First-principles data

1. Ti₅Zr₃N₈ (R-3m): DFT-r2SCAN ΔHf -1.9 eV/atom
2. Mg₂TeI₂ (R-3m): DFT-HSE06 theoretical lowest direct bandgap 3.14 eV, theoretical Eg^SOC 2.02 eV
3. Ba₂O₃H₂ (C2/m): DFT-r2SCAN theoretical energy band gap 3.4 eV
4. AlZn₂CuS₄ (001) surface (I-42m): DFT-r2SCAN surface energy σ 0.8 J/m²
5. InScSe₃ (R3m): r²SCAN+rVV10 ΔHf -1.3 eV/atom
6. BiMoO4 (P-1): DFT-r2SCAN modulus of elasticity in shear 29 GPa, Young's modulus E 71 GPa
7. Ag2W2O7 (P-1): DFT-r2SCAN volume 14 Å3/atom [observed: volume 13.88 Å³/atom (diffraction)]
8. AlLa₃O (111) surface (Pm-3m): r²SCAN+rVV10 surface energy σ 1.2 J/m²
9. Ni₂PrSb₂ (P4/nmm): RPBE RPBE ΔE_ads(*H) -0.42 eV
10. Ga₂TcHf₂ (110) surface (P4/mbm): DFT-r2SCAN E_vac − EF 3.9 eV
11. Ag2GeTe2Se (Imm2), (010) surface: r²SCAN+rVV10 E_vac − EF 5.0 eV
12. ReInSrO₆ (0001) surface (P-31c): DFT-r2SCAN (remark: may be polar) surface energy σ 1.3 J/m²